compound  space group  case  functional  result  experiment
HfGeO4  Pmmm  at 5 GPa  DFT (r2SCAN)  lattice constant a 3.040 Å; b-axis lattice constant 6.501 Å; length of lattice vector c 6.554 Å; mass per unit volume 8.080 g/cm3; average nearest-neighbor distance 1.944 Å; mean distance between the germanium site and the 6 closest atoms 1.950 Å  -
Ge5Si3  Cm  -4.5% biaxial strain in the (001) plane  DFT-PBE  lattice constant a 25.94 Å; b-axis lattice constant 3.803 Å; length of lattice vector c 7.033 Å; mass per unit volume 4.401 g/cm3; average nearest-neighbor distance 2.373 Å; minimum distance from Ge to its nearest neighbors 2.369 Å  -
TiRuO4  P-42_1m  +0.5% uniaxial strain along [001]  DFT-PBE  lattice constant a 4.656 Å; length of lattice vector c 5.908 Å; mass per unit volume 5.520 g/cm3; average nearest-neighbor distance 1.946 Å; minimum distance from Ti to its nearest neighbors 1.943 Å; longest Ti–neighbour distance in the first coordination sphere 2.030 Å  -
Pb2RuNbO6  P4/mmm  -  DFT-PBE  lattice constant a 4.053 Å; length of lattice vector c 8.020 Å; mass per unit volume 8.879 g/cm3; average nearest-neighbor distance 2.146 Å; minimum distance from O to its nearest neighbors 1.972 Å; longest O–neighbour distance in the first coordination sphere 2.038 Å  -
c-ZrO2  -  -  DFT-PBEsol  lattice constant a 5.064 Å; mass per unit volume 6.302 g/cm3; average nearest-neighbor distance 2.193 Å; shortest interatomic distance involving Zr 2.193 Å  a = 5.07 Å (fluorite), density = 5.89 g/cm³ (cubic, single crystal, synthetic gem cubic zirconia)
ZnVCrO4  Imma  -  PBE+U  lattice constant a 6.026 Å; b-axis lattice constant 6.035 Å; length of lattice vector c 8.515 Å  -
zincblende ZnO  -  -1.5% uniaxial strain along [111]  DFT-PBEsol  lattice constant a 4.550 Å; mass per unit volume 5.739 g/cm3; average nearest-neighbor distance 1.969 Å; minimum distance from Zn to its nearest neighbors 1.969 Å; longest Zn–neighbour distance in the first coordination sphere 1.971 Å; average transverse strain 0.465 %  unstrained ZnO (zinc-blende, F-43m): a = 4.47 Å; unstrained ZnO (zincite, P63mc): density = 5.68 g/cm³ (specific gravity)
BaAlBO3F2  P-62c  +0.75% uniaxial strain along [0001]  DFT (r2SCAN)  lattice constant a 4.882 Å; length of lattice vector c 9.416 Å; mass per unit volume 4.462 g/cm3; average nearest-neighbor distance 1.730 Å; minimum distance from O to its nearest neighbors 1.374 Å; longest O–neighbour distance in the first coordination sphere 1.374 Å  unstrained BaAlBO3F2 (P-62c): a = 4.888, c = 9.403 Å (single crystal, 296 K, single-crystal X-ray diffraction)
GdCo4B4  P4_2/nmc  +1.2% uniaxial strain along [110]  DFT-PBE  lattice constant a 5.038 Å; length of lattice vector c 6.990 Å; mass per unit volume 8.166 g/cm3; average nearest-neighbor distance 2.008 Å; minimum distance from Co to its nearest neighbors 2.051 Å; longest Co–neighbour distance in the first coordination sphere 2.121 Å  unstrained GdCo4B4 (P42/nmc): a = 5.043, c = 7.049 Å (298 K)
CoNb3S6  P6322  -  DFT-PBEsol  lattice constant a 5.682 Å; length of lattice vector c 11.43 Å; mass per unit volume 5.510 g/cm3; average nearest-neighbor distance 2.330 Å; minimum distance from S to its nearest neighbors 2.279 Å; longest S–neighbour distance in the first coordination sphere 2.480 Å  a = 5.768, c = 11.886 Å (ordered 2s-NbS2 superstructure, X-ray powder diffraction), density = 5.14 g/cm³ (X-ray)
WMoGeSi3  Amm2  -2.25% uniaxial strain along [010]  DFT-PBE  lattice constant a 4.615 Å; b-axis lattice constant 4.496 Å; length of lattice vector c 8.001 Å; mass per unit volume 8.735 g/cm3; average nearest-neighbor distance 2.600 Å; minimum distance from Ge to its nearest neighbors 2.614 Å  -
CuIn  P4/mmm  started as P4/mmm  DFT-PBEsol  lattice constant a 3.026 Å; length of lattice vector c 3.639 Å; mass per unit volume 8.890 g/cm3; average nearest-neighbor distance 2.809 Å; shortest interatomic distance involving Cu 2.809 Å  -
Mg3CdTe4  P-43m  -  DFT-PBE  lattice constant a 6.535 Å; mass per unit volume 4.140 g/cm3; average nearest-neighbor distance 2.824 Å  -
SnSiO4  P6_3  -  DFT-PBE  lattice constant a 5.385 Å; length of lattice vector c 9.457 Å; mass per unit volume 2.948 g/cm3; average nearest-neighbor distance 1.688 Å; minimum distance from O to its nearest neighbors 1.626 Å; longest O–neighbour distance in the first coordination sphere 1.650 Å  -
YNbO4  P21  at 1.5 GPa  DFT-PBEsol  lattice constant a 5.142 Å; b-axis lattice constant 5.171 Å; length of lattice vector c 5.305 Å; mass per unit volume 5.842 g/cm3; average nearest-neighbor distance 2.017 Å; minimum distance from O to its nearest neighbors 1.931 Å  YNbO4 (β-fergusonite, C2/c) at ambient pressure: density = 5.57 g/cm³ (calculated from cell)
HfTiO4  Pc  -0.8% biaxial strain in the (001) plane  DFT-PBEsol  lattice constant a 4.893 Å; b-axis lattice constant 4.906 Å; length of lattice vector c 5.349 Å; mass per unit volume 7.553 g/cm3; average nearest-neighbor distance 1.902 Å; minimum distance from Hf to its nearest neighbors 2.038 Å  unstrained HfTiO4 (Pbcn): density = 7.21 g/cm³
Cd3SeTe2  P6_3mc  -  DFT-PBE  lattice constant a 4.581 Å; length of lattice vector c 22.49 Å; mass per unit volume 5.454 g/cm3; average nearest-neighbor distance 2.774 Å  -
BaPd2Sb2  P4/mmm  +1% biaxial strain in the (001) plane  DFT-PBEsol  lattice constant a 4.543 Å; length of lattice vector c 6.046 Å; mass per unit volume 7.901 g/cm3; average nearest-neighbor distance 2.882 Å; minimum distance from Sb to its nearest neighbors 2.712 Å; longest Sb–neighbour distance in the first coordination sphere 3.083 Å  -
wurtzite ZnS  P6_3mc  +1.5% uniaxial strain along [1-100]  DFT-PBE  lattice constant a 3.884 Å; length of lattice vector c 6.290 Å; mass per unit volume 3.978 g/cm3; average nearest-neighbor distance 2.361 Å; minimum distance from Zn to its nearest neighbors 2.361 Å; longest Zn–neighbour distance in the first coordination sphere 2.370 Å  unstrained ZnS (hexagonal, P63mc): a = 3.82, c = 6.26 Å; unstrained ZnS (wurtzite 2H, P63mc): density = 4.089 g/cm³ (X-ray density)
IrWO5  Amm2  -1% uniaxial strain along [010]  DFT (r2SCAN)  lattice constant a 3.761 Å; b-axis lattice constant 3.881 Å; length of lattice vector c 12.38 Å; mass per unit volume 8.380 g/cm3; average nearest-neighbor distance 1.881 Å; minimum distance from O to its nearest neighbors 1.780 Å  -
Zr3CN  R3m  -  DFT-PBEsol  lattice constant a 3.288 Å; length of lattice vector c 23.61 Å; mass per unit volume 6.755 g/cm3; average nearest-neighbor distance 2.262 Å  -
WMoTa2S8  P3m1  -  PBE+D3(BJ)  lattice constant a 3.227 Å; length of lattice vector c 24.05 Å; mass per unit volume 6.874 g/cm3; average nearest-neighbor distance 2.434 Å; minimum distance from S to its nearest neighbors 2.415 Å; longest S–neighbour distance in the first coordination sphere 2.452 Å  -
TaSiC2  P3m1  +2.25% biaxial strain in the (0001) plane  DFT-PBE  lattice constant a 3.294 Å; length of lattice vector c 10.87 Å; mass per unit volume 7.578 g/cm3; average nearest-neighbor distance 1.986 Å; minimum distance from Ta to its nearest neighbors 2.045 Å; longest Ta–neighbour distance in the first coordination sphere 2.174 Å  -
SnSiC2  P6_3mc  -  DFT-PBE  lattice constant a 3.342 Å; length of lattice vector c 11.05 Å; mass per unit volume 5.311 g/cm3; average nearest-neighbor distance 1.966 Å; minimum distance from C to its nearest neighbors 1.868 Å; longest C–neighbour distance in the first coordination sphere 2.216 Å  -
Cd2SnZnO4  Pmm2  -  DFT-PBE  lattice constant a 3.580 Å; b-axis lattice constant 7.485 Å; length of lattice vector c 4.869 Å; mass per unit volume 6.019 g/cm3; average nearest-neighbor distance 2.088 Å  -
H4NF  P63mc  -  DFT-PBE  lattice constant a 4.445 Å; length of lattice vector c 7.214 Å; mass per unit volume 0.997 g/cm3; average nearest-neighbor distance 1.153 Å; minimum distance from F to its nearest neighbors 1.665 Å; longest F–neighbour distance in the first coordination sphere 1.665 Å  a = 4.439, c = 7.163 Å (wurtzite, X-ray diffraction), density = 1.009 g/cm³ (hexagonal)
Cd3SbAs  Cmme  -  DFT-PBEsol  lattice constant a 8.484 Å; b-axis lattice constant 9.661 Å; length of lattice vector c 6.693 Å; mass per unit volume 6.465 g/cm3; average nearest-neighbor distance 2.761 Å; minimum distance from Cd to its nearest neighbors 2.714 Å  -
ZrTiSi2  Pmn2_1  at 7.5 GPa  DFT-PBE  lattice constant a 3.675 Å; b-axis lattice constant 6.644 Å; length of lattice vector c 5.109 Å; mass per unit volume 5.199 g/cm3; average nearest-neighbor distance 2.506 Å; minimum distance from Si to its nearest neighbors 2.405 Å  -
ScAlO3  R32  +1.5% uniaxial strain along [0001]  DFT-PBEsol  lattice constant a 5.046 Å; length of lattice vector c 13.77 Å; mass per unit volume 3.935 g/cm3; average nearest-neighbor distance 1.961 Å; minimum distance from Sc to its nearest neighbors 2.012 Å; longest Sc–neighbour distance in the first coordination sphere 2.197 Å  unstrained ScAlO3 (perovskite, Pnma): density = 4.28 g/cm³
GeSnS2  P4mm  at 4 GPa  rev-vdW-DF2  lattice constant a 4.665 Å; length of lattice vector c 3.824 Å; mass per unit volume 5.097 g/cm3; average nearest-neighbor distance 2.587 Å; minimum distance from S to its nearest neighbors 2.546 Å; longest S–neighbour distance in the first coordination sphere 2.709 Å  -
Fe4AsP  P2_1/m  spins ferromagnetic  DFT-PBE  lattice constant a 6.541 Å; b-axis lattice constant 3.588 Å; length of lattice vector c 6.925 Å; mass per unit volume 7.516 g/cm3; average nearest-neighbor distance 2.275 Å; conventional unit cell angle β 116.5 °  -
Ga2PAs  Cm  +3.6% biaxial strain in the (010) plane  DFT-PBEsol  lattice constant a 13.66 Å; b-axis lattice constant 3.856 Å; length of lattice vector c 11.53 Å; mass per unit volume 4.472 g/cm3; average nearest-neighbor distance 2.404 Å; minimum distance from P to its nearest neighbors 2.383 Å  -